Task: estimate the PET-OMat-S (machine-learned potential) result for Hf1 Li1 (space group P-6m2).
Answer: volume 21 Å³ per atom

Q: What does PET-MAD-S 1.6 (machine-learned potential) give for Rb1 Te1 Tl1 (space group Pnma)?
A: The volume is 42 Å³ per atom.

Task: estimate the r2SCAN meta-GGA result for B2 Ba2 Hg1 O6 (space group R-3m).
Answer: volume 14 Å³ per atom

Task: estimate the r2SCAN+rVV10 result for LaOH (space group Fddd).
Answer: volume 17 Å³ per atom

Q: What does DFT (PBE) give for Fe2 Se4 Zn1 (space group Fd-3m)?
A: The volume is 19 Å³ per atom.

Task: estimate the MACE-MPA-0 (machine-learned potential) result for Au1 Ca2 In1 O4 (space group P4/mmm).
Answer: volume 14 Å³ per atom

Task: estimate the PET-MAD-S 1.6 (machine-learned potential) result for VW2SiGe5 (space group Cm).
Answer: volume 15 Å³ per atom

In the lab, HfN (Fm-3m) shows a volume of 11.53 Å³/atom (diffraction).
Q: What does DFT (PBE) give for B1 hafnium mononitride?
A: The volume is 12 Å³ per atom.

Task: estimate the DFT (PBE) result for Al1 As1 P1 Tl1 (space group Pmm2).
Answer: volume 26 Å³ per atom

Experimentally, SiC (R3m) has a volume of 10.33 Å³/atom (diffraction).
Q: What does GFN1-xTB (tight binding) give for SiC (space group P3m1) (remark: doubtful: it relaxed to a cell whose proportions differ from the given one's by over 8%)?
A: The volume is 12 Å³ per atom.

Task: estimate the r2SCAN meta-GGA result for TiWC (space group P3m1).
Answer: volume 13 Å³ per atom

In the lab, Li3AuO3 (P42/mnm) shows a volume of 10.60 Å³/atom (diffraction).
Task: estimate the DFT (PBE) result for Li3AuO3 (space group P42/mnm).
Answer: volume 11 Å³ per atom

Task: estimate the PBE+D3(BJ) result for Hf2ZrS6 (space group R-3) (+1.5% biaxial strain in the (0001) plane).
Answer: volume 22 Å³ per atom

In experiments on Rh2P (Fm-3m), the volume is 13.85 Å³/atom (diffraction).
Task: estimate the MACE-MPA-0 (machine-learned potential) result for antifluorite dirhodium phosphide.
Answer: volume 14 Å³ per atom

Task: estimate the PET-OMat-S (machine-learned potential) result for Zn5S3Se2 (space group Cm).
Answer: volume 22 Å³ per atom

Measurements on VN (Fm-3m) find a volume of 8.79 Å³/atom (diffraction).
Q: What does WC give for rock-salt VN (space group Fm-3m)?
A: The volume is 9 Å³ per atom.